Calculated properties

NaPbCoH6 [F-43m]
functional: vdW-DF-C09
average volume per atom: 10.3 Å³ per atom

HMnOCl [Cmc21]
functional: r²SCAN
magnetic moment: 0.00 μ_B/atom

C24H56BiI9N4 [P-1], under uniaxial strain of +3% in the [010] direction
functional: HSE
remark: doubtful: the cell may not be fully relaxed
a: 8.718 Å
lattice parameter c: 14.60 Å
observed: C24H56BiI9N4 (P-1): a = 8.535, b = 10.204, c = 14.076 Å (290 K, X-ray diffraction, on the paper's own axes)

Cu2GaAlSe4 [Aem2]
functional: PET-OMAD-S (machine-learned potential)
bulk modulus B: 66 GPa